Calculated properties

When orthorhombic BaPr₃Ni₂O₈ (#38) is calculated with r2SCAN+U, the V/N is 13.4 Å3/atom.
When orthorhombic YPtGa (#62) is calculated with r2SCAN, the V/N is 19.4 Å3/atom.
When monoclinic Zn₂(BO₃)(OH) (#4) is calculated with r2SCAN, the V/N is 11.8 Å3/atom.
When Ag3V4O12 (C2) is calculated with r2SCAN+U, the V/N is 14.5 Å3/atom.
When Al2SiSe (I-42d) is calculated with r2SCAN, the V/N is 23.4 Å3/atom.
When monoclinic CaLaFeSnO₆ (#7) is calculated with r2SCAN+rVV10, the V/N is 12.3 Å3/atom.
When cubic Rb₂TcCl₆ (#225) is calculated with r2SCAN+rVV10, the V/N is 26.7 Å3/atom.
When tetragonal TcNi (#123) is calculated with r2SCAN, the V/N is 12.3 Å3/atom.
We ran rev-vdW-DF2 on SiBrCl2 (P21/c) and found that its V/N is 31.0 Å3/atom.
Experimentally, FeInO3 (P63/mmc) has a volume of 11.67 Å³/atom (296 K, diffraction). When hexagonal FeInO3 (P63/mmc) is calculated with HSE06, the V/N is 11.7 Å3/atom.
We ran r2SCAN+U+rVV10 on triclinic Cu₅O₂(AsO₄)₂ (#2) and found that its V/N is 11.3 Å3/atom.
When hexagonal La₂RhGe₃ (#191) is calculated with r2SCAN, the V/N is 22.9 Å3/atom.